Calculated properties

crystal & symmetry & case & experiment & method & remark & average volume per atom [Å³/atom] \\
\hline
Bi3RuTi2O9 & C2/m & - & - & DFT (PBEsol) & - & 12.4 \\
Hg$_3$CdZnS$_2$Te$_3$ & Pm & +1% biaxial strain in the (001) plane & - & DFT (r2SCAN) & - & 30.4 \\
Pt$_6$Sr$_2$Si & C2/m & +3% uniaxial strain along [100] & - & DFT (PBEsol) & - & 18.4 \\
monoclinic ZrO$_2$ & - & - & volume 11.72 Å³/atom (diffraction) & rigid-ion Morse (force field) & - & 11.8 \\
WRuIr2O8 & Cmm2 & +3% uniaxial strain along [100] & - & DFT (PBEsol) & - & 10.9 \\
C$_{18}$H$_{10}$Br$_2$N$_2$ & P2$_1$/c & - & - & r2SCAN+D3(BJ) & - & 10.5 \\
AlRuCaBaO$_6$ & F$\bar{4}$3m & - & - & DFT (r2SCAN) & not the ground state & 11.6 \\
CuPd$_6$Nb & Amm2 & +3% biaxial strain in the (010) plane & - & PET-OMAD-S (machine-learned potential) & - & 15.0 \\
Co$_6$W$_7$ & R$\bar{3}$m & +2.4% biaxial strain in the (10-10) plane & - & PET-OMAD-S (machine-learned potential) & - & 13.2 \\
Cu$_2$Ag$_8$Mn & C2/m & - & - & DFT (PBEsol) & - & 15.5 \\
Ni$_3$Si & Pm$\bar{3}$m & - & - & MS2 & - & 10.3 \\
Pb2Cu2Cr2TeS5 & Pm & - & - & PET-OMat-S (machine-learned potential) & - & 20.8 \\
Ti2MoWAg6Al6 & Fmmm & -1.2% uniaxial strain along [010] & - & EAM (force field) & - & 17.2 \\
Au$_3$AgPd$_4$V$_4$ & C2 & +0.5% biaxial strain in the (001) plane & - & DFT (PBEsol) & doubtful & 14.7 \\
InAl4BP6 & Cm & - & - & PET-MAD-S 1.6 (machine-learned potential) & - & 19.8 \\
Ta2RhNi8 & C2/m & - & - & DFT (PBEsol) & - & 11.8 \\
antifluorite Mg$_2$Ge & - & +1% biaxial strain in the (111) plane & - & SCAN & - & 21.8 \\
Ir$_4$FeCr$_4$ & Imm2 & - & - & hybrid DFT (HSE06) & - & 12.5 \\
In$_3$AgAu$_3$Pd$_2$ & P$\bar{6}$2m & - & - & PET-MAD-S 1.6 (machine-learned potential) & - & 18.4 \\
Hf$_3$SrBa$_2$O$_9$ & Cmmm & - & - & DFT (PBEsol) & - & 14.1 \\
Ru$_2$InP & Cmcm & - & - & DFT (r2SCAN) & - & 15.3 \\
Ni$_3$Ti & Pmmn & at 15 GPa & Ni3Ti (P63/mmc) at ambient pressure: volume 11.67 Å³/atom (diffraction) & DFT (r2SCAN) & - & 10.8 \\
CdSnAs2 & Ama2 & - & - & DFT (r2SCAN) & - & 28.5 \\
NbCo2Ir & Fm-3m & - & - & DFT (PBEsol) & - & 12.9 \\